Crystal	Symmetry	Case	Method	Result	measured
Na3VTe4	P-43m	on the lattice of Ag3VTe4	HSE06	calculated direct gap E_g,dir 1.830 eV; directional harmonic mean hole mass ⟨1/m_h*⟩⁻¹ 1.147 mₑ	-
CaVCrB6	Imm2	+1.6% biaxial strain in the (001) plane	HSE06	calculated bandgap energy 0.00 eV	-
orthorhombic NbPt2	Immm	-	PBEsol	polycrystalline shear wave velocity 2.682 km s⁻¹; Debye temperature (elastic) 357.6 K	-
tetragonal HfNiSiAs	P4/nmm	-	LDA	calculated bandgap energy 0.00 eV	-
pyrolusite (MnO2)	-	-0.75% biaxial strain in the (001) plane	HSE06	calculated direct gap E_g,dir 1.894 eV; maximum spin magnetic moment on a single atom 2.522 Bohr magnetons; strain energy per atom 1.601 meV per atom; average of the two in-plane principal stresses (tension taken as positive) -3.721 GPa	unstrained MnO2 (P42/mnm): ordered moment = 2.34 μB (for Mn); unstrained MnO2 (β, P42/mnm): band gap = 0.26 eV
monoclinic CaZrTi2O7	C2	-	r2SCAN-L	electron effective mass 2.86 mₑ	-
Xe	P63/mmc	-	RS-DDH	calculated direct gap E_g,dir 9.884 eV	Xe (Fm-3m): optical gap = 8.36 eV (n=1 exciton in VUV absorption)
tetragonal TaW6Co	P4/mmm	-	optB88-vdW+SOC	total magnetic moment per atom 0.20 μ_B/atom	-